Calculated properties

PET-OMAD-S (machine-learned potential) predicts that Sc2AlN3 (space group Immm) has an average volume per atom of 10.3 Å3/atom.

PBE+D3(BJ) predicts that ordered SnS1.5Se0.5 (space group Cm) ((100)-plane biaxial strain: +0.75%) has an average volume per atom of 23.5 Å3/atom.

Stillinger-Weber (force field) gives ordered ZnS0.75Se0.25 (space group P3m1) (uniaxial strain ε = +1% along [11-20]) an average volume per atom of 20.7 Å3/atom.

r2SCAN predicts that CdZn3SeTe3 (space group P3m1) (P = 4.5 GPa) has an average volume per atom of 26.5 Å3/atom.

MACE-MPA-0 (machine-learned potential) predicts that LuGaSb (space group Imma) (remark: doubtful: it relaxed to a cell whose proportions differ from the given one's by over 8%) has an average volume per atom of 25.6 Å3/atom.

PBE+D3(BJ) gives Pb2HgS2Te (space group P3m1) an average volume per atom of 30.2 Å3/atom.

In experiments on Au (Fm-3m), the volume is 16.96 Å³/atom (diffraction). PBEsol predicts that gold (Au) has an average volume per atom of 17.0 Å3/atom.

Measurements on unstrained ScN (Fm-3m) find a volume of 11.39 Å³/atom (diffraction). TPSS predicts that B1 scandium(III) nitride ((001)-plane biaxial strain: +1.5%) has an average volume per atom of 11.7 Å3/atom.

PET-OMat-S (machine-learned potential) gives MnFeNi6 (space group P4/mmm) an average volume per atom of 11.2 Å3/atom.

GFN1-xTB (tight binding) predicts that Ag2IBr (space group Imma) has an average volume per atom of 27.0 Å3/atom.

PBEsol predicts that TiRhPdSn (space group F-43m) (P = 15 GPa) has an average volume per atom of 14.8 Å3/atom.

Experimentally, Tb2Co3Si5 (C2/c) has a volume of 14.81 Å³/atom (diffraction). PBE gives Tb2Co3Si5 (space group C2/c) an average volume per atom of 14.9 Å3/atom.

PBE gives Ga3Al2SbAs4 (space group R3m) an average volume per atom of 24.9 Å3/atom.

GFN1-xTB (tight binding) predicts that PbSi5C6 (space group P3m1) has an average volume per atom of 12.2 Å3/atom.

PET-OMat-S (machine-learned potential) gives FeCoB2 (space group P21/m) ((010)-plane biaxial strain: +1.2%) an average volume per atom of 8.0 Å3/atom.

PBE predicts that In4Ga4P5As3 (space group Cm) (uniaxial strain ε = +0.8% along [010]) has an average volume per atom of 24.7 Å3/atom.

PBEsol predicts that Mn3Fe3Cd2 (space group P-6m2) has an average volume per atom of 12.9 Å3/atom.

Experiment gives GeSe (Pnma) a volume of 22.91 Å³/atom (diffraction). PBE gives rock-salt GeSe (space group Fm-3m) an average volume per atom of 22.7 Å3/atom.

SevenNet-0 (machine-learned potential) gives GeTiO4 (space group P-3m1) an average volume per atom of 23.1 Å3/atom.

LDA gives WSe3 (space group P4/nmm) (remark: doubtful: it relaxed to a cell whose proportions differ from the given one's by over 8%) an average volume per atom of 31.3 Å3/atom.

PET-OMat-S (machine-learned potential) gives ordered Sn0.75Ge0.25Te (space group R3m) ((10-10)-plane biaxial strain: +1.2%) an average volume per atom of 32.9 Å3/atom.

MACE-MPA-0 (machine-learned potential) predicts that Sr2RuNbO6 (space group I4/m) ((001)-plane biaxial strain: +0.8%) has an average volume per atom of 13.2 Å3/atom.

In experiments on LaN (Fm-3m), the volume is 18.30 Å³/atom (diffraction). WC predicts that NaCl-type lanthanum mononitride has an average volume per atom of 18.1 Å3/atom.

Experimentally, unstrained CdS (F-43m) has a volume of 24.81 Å³/atom (diffraction). Stillinger-Weber (force field) predicts that zinc-blende CdS (space group F-43m) (-1% biaxial strain in the (001) plane) has an average volume per atom of 24.5 Å3/atom.

r2SCAN+rVV10 predicts that ordered AlP0.75As0.25 (space group Amm2) has an average volume per atom of 20.9 Å3/atom.

Measurements on LiF (Fm-3m) find a volume of 8.17 Å³/atom (diffraction). PBEsol predicts that wurtzite LiF (space group P63mc) has an average volume per atom of 10.0 Å3/atom.

PBE+D3(BJ) predicts that ScTaAs2I2 (space group Pm) (at 1 GPa) has an average volume per atom of 26.0 Å3/atom.

PBEsol gives AgCdC12 (space group P6/mmm) an average volume per atom of 14.4 Å3/atom.

r2SCAN predicts that Ti3TaNb4Ru8 (space group P4mm) (P = 4 GPa) has an average volume per atom of 15.0 Å3/atom.

PBE predicts that ordered NiSi0.75Ge0.25 (space group Pm) ((001)-plane biaxial strain: -2.25%) has an average volume per atom of 12.4 Å3/atom.

revPBE+D3(BJ) gives B1 baria an average volume per atom of 21.5 Å3/atom.

r2SCAN predicts that Hf2ZrSiO8 (space group I-4m2) ((001)-plane biaxial strain: +0.75%) has an average volume per atom of 12.1 Å3/atom.